Simulation summary

GaAl4PAs4(100) surface [Imm2], 8.0 Å thick film | HSE06 | E_vac − E_CBM 3.97 eV
Cu2InAlTe4 [I-42m] | HSE06 | computed widest gap in the density of states around E_F 1.169 eV | computed ε(lowest unoccupied) − ε(highest occupied) 1.169 eV
ZrTi4NbN6 [P2/m], neutral vacancy on the titanium sublattice (site 1 of 2), 24-site supercell | r²SCAN | average DOS within approximately ±0.4 eV of the Fermi level 0.351 states/eV per atom
SrAlGeH [P3m1] | r²SCAN | cell parameter a 4.240 Å | c 4.984 Å [lab value: a = 4.244 Å (powder diffraction)]
CaScHf2N4 [Imma], neutral vacancy on the hafnium sublattice (site 2 of 2), 32-site supercell | r²SCAN | mean outward relaxation of the nearest neighbours around the defect 0.109 Å | greatest distance moved by any host atom 0.154 Å
MgY2(110) surface [P4/mmm], 10.3 Å thick film | mBEEF | WF 3.26 eV
Mg2CdHgTe4(11-20) surface [P3m1], 11.4 Å thick film | HISS (remark: doubtful: it includes the strain energy of another functional's geometry) | specific surface energy 0.27 J/m2
2H-copper aluminum oxide, cadmium substituting for copper, 1-in-8 replacement | r²SCAN (remark: doubtful) | substitutional energy 1.45 eV
face-centered cubic silver | r²SCAN | cell parameter a 12.31 Å [lab value: a = 4.086 Å (fcc, 298 K)]
WMoCuAl9 [P312] | r²SCAN+SOC | average DOS within approximately ±0.4 eV of the Fermi level 0.448 states/eV per atom
ordered SrAs1.5P1.5 [Cm] | r²SCAN | average DOS within approximately ±0.4 eV of the Fermi level 0.054 states/eV per atom | energy relative to the composition-weighted average of SrP3 and SrAs3 in their C2/m forms 35.39 meV/atom
Ca2Pd4InSn(10-10) surface [P-3m1], 7.9 Å thick film | rMS-RPBEl | WF 3.25 eV
V5S4 [I4/m], lithium substituting for vanadium (7-fold site), 1-in-15 replacement | PBEsol+DMFT | highest long-lived on-site d-electron moment in the paramagnetic (PM) phase 0.313 μB | largest instantaneous d-shell magnetic moment 1.892 μB
FePt2Ga(100) surface [I4/mmm], 5.8 Å thick film | HSE06 (remark: doubtful: it includes the strain energy of another functional's geometry) | specific surface energy 1.79 J/m2
ordered W0.75Mo0.25(100) surface [I4/mmm], 11.1 Å thick film | PBEsol | specific surface energy 3.47 J/m2
Zr2Nb2CN [P4mm], tungsten substituting for niobium (next to 4 C and 1 N), 1-in-8 replacement | r²SCAN | cell parameter a 3.136 Å | c 9.193 Å | average distance from the dopant site to its 5 nearest neighbors 2.202 Å | relative change in volume per atom -0.664 %